Simulation summary

compound  space group  case  observed  functional  result
In2PSb system at a strain level of −2 percent  -  -  -  VASP (mBJ)  base-10 logarithm of the direct electron Auger coefficient -27.47 cm⁶/s; log₁₀ Cp (direct Auger) -26.28 cm⁶/s; intervalley separation from Γ to the lowest X or L valley 0.481 eV
HfO6SiSr2  Fm-3m, No. 225  -  -  DD-r2SCANH with spin-orbit coupling  Eg^dir − Eg (DD-r2SCANH) 0.00 eV
MnP-type tungsten monophosphide  Pnma, No. 62  spin-restricted  WP (Pnma): band gap 0 eV (a metal, no gap)  r²SCAN  calculated bandgap 0.0 eV
Cu2Ir2La3Zn4  Immm, No. 71  -  -  r²SCAN  volume per atom 20 A^3/atom